DFT results

According to DFT-LDA, ordered ZnSe0.4Te0.6 (I-4m2, #119) (-3% uniaxial strain along [001]) has a mean atomic volume of 25 Å^3/atom. At the GGA-PBE level, LuBi2O4Cl (P4/mmm) shows a directionally averaged hole effective mass (harmonic mean) of 0.870 m0, a polycrystalline shear modulus in the Voigt-Reuss-Hill approximation of 34.71 GPa, a Hill-averaged Young's modulus of 89.05 GPa, a single-crystal elastic constant C11 of 162.8 GPa and a single-crystal elastic constant C12 of 88.27 GPa. At the r²SCAN level, ZrTaC2 (P4/mmm, #123) shows a Debye temperature (elastic) of 642.6 K. According to HSE, TiO2 (P6222) has a theoretical E_g^dir of 5.147 eV. When TiO2 (anatase, I41/amd) is measured, the smallest direct gap is 3.5 eV. According to r2SCAN+rVV10, Nb2RuPt (P4/mmm, #123) (remark: doubtful) has an average DOS within approximately ±0.2 eV of the Fermi level of 0.755 states/eV per atom. According to r²SCAN, Li2FeO3 (Cmc21) (-2% biaxial strain in the (100) plane) (remark: doubtful: the cells may differ in a second way, such as a distortion that only some of them made, so their differences needn't come from the stated change) has a theoretical E_gap of 0.4 eV. According to SevenNet-0 (machine-learned potential), Li2SnMoO6 (R-3) has a polycrystalline shear modulus in the Voigt-Reuss-Hill approximation of 59.91 GPa, a Hill-averaged Young's modulus of 154.4 GPa, a single-crystal elastic constant C11 of 206.9 GPa, a single-crystal elastic constant C12 of 69.73 GPa, a single-crystal elastic constant C13 of 91.02 GPa and a single-crystal elastic constant C33 of 176.2 GPa. At the DFT-LDA level, Ru3PtPdNi (Pmm2, #25) (+1% biaxial strain in the (001) plane) shows a theoretical E_gap of 0.0 eV. According to DFT-LDA, Ru4Mo3 (R-3m) has an average DOS within approximately ±0.2 eV of the Fermi level of 1.200 states/eV per atom. According to MACE-MPA-0 (machine-learned potential), MnFe4Co3 (Cmm2, #35) (+0.75% biaxial strain in the (001) plane) has a strain energy per atom of 1.295 meV per atom and a ⟨σ_∥⟩ (tension positive) of 2.357 GPa. According to MACE-MPA-0 (machine-learned potential), ordered Sn0.25Ge0.5Si0.25O2 (Pm, #6) (-4.5% uniaxial strain along [010]) has a strain energy per atom of 23.85 meV per atom and a stress along the uniaxial loading direction (positive for tension) of -17.57 GPa. At the GGA-PBE level, PbSb2O6 (R3, #146) shows a single-crystal elastic constant C13 of 14.17 GPa, a single-crystal elastic constant C33 of 121.3 GPa, a single-crystal elastic constant C44 of 28.07 GPa, a polycrystalline Poisson's ratio ν (Hill average) of 0.292, a polycrystalline longitudinal sound velocity of 3.340 km/s and a v_t (polycrystal) of 1.810 km/s. According to GGA-PBE, rock salt ZrN (Fm-3m, #225) (remark: doubtful: it includes the strain energy of another functional's geometry) has a relative energy E_rel vs. the NiAs-type polymorph of -347.6 meV per atom. According to PBE+U, beta-Mn2V2O7 (C2/m, #12) has an enthalpy of formation of -2.3 eV atom⁻¹. According to PET-MAD-S 1.6 (machine-learned potential), NbP (P63/mmc, #194) (remark: doubtful: it relaxed to a cell whose proportions differ from the given one's by over 8%; without LO-TO splitting) has a top zone-centre optical mode of 411 cm-1. Experimentally, NbP (I41md) has a highest zone-centre phonon of 391 cm⁻¹ (single crystal, Raman at room temperature). According to r²SCAN, ordered Mg0.5Zn0.5O (R-3m, #166) has a density of 5.315 g/cm3 and a mean distance to the closest neighbouring atom of 2.109 Å.